Computed values

formula	symmetry	method	remark	result	experimental value
CaYIr₄	F-43m, #216	mBEEF	-	average volume per atom 17 Å³/atom	-
Cs2MgC2O6	R-3m	r²SCAN	doubtful: it relaxed to a cell whose proportions differ from the given one's by over 8%	average volume per atom 16 Å³/atom	-
CsYCdCl₆	P312, #149	LDA	without LO-TO splitting	ω_max(Γ) 275 cm-1	-
Zr₂Co₂Ni	Immm, #71	EAM (force field)	-	Voigt–Reuss–Hill shear modulus 39.26 GPa; Young's modulus (Voigt–Reuss–Hill average) 108.0 GPa; ν (Hill average) 0.376; longitudinal wave velocity of the polycrystalline aggregate 4.998 km/s; transverse elastic wave velocity in the polycrystal 2.228 km/s; θD from elastic constants 303.0 K	-
KAuC2	P42/mmc	LDA	-	one-third of the trace of the high-frequency dielectric tensor 4.900; directionally averaged long-wavelength refractive index 2.214; double refraction (ne − no) -0.264	-
RuAuZn₂	P4/mmm, #123	vdW-DF3-opt1	without LO-TO splitting	ω_max(Γ) 228 cm-1	-
GeS2	Ibam	r²SCAN+D3(BJ)	-	average volume per atom 26 Å³/atom	GeS2 (I-42d): volume 22.88 Å³/atom (diffraction)
CoIn₄	I4/mmm, #139	MACE-MPA-0 (machine-learned potential)	-	Voigt–Reuss–Hill shear modulus 16.17 GPa; Young's modulus (Voigt–Reuss–Hill average) 44.20 GPa; max. Γ phonon freq. (computed cell) 188.7 cm-1; ν (Hill average) 0.367; longitudinal wave velocity of the polycrystalline aggregate 3.242 km/s; transverse elastic wave velocity in the polycrystal 1.487 km/s	-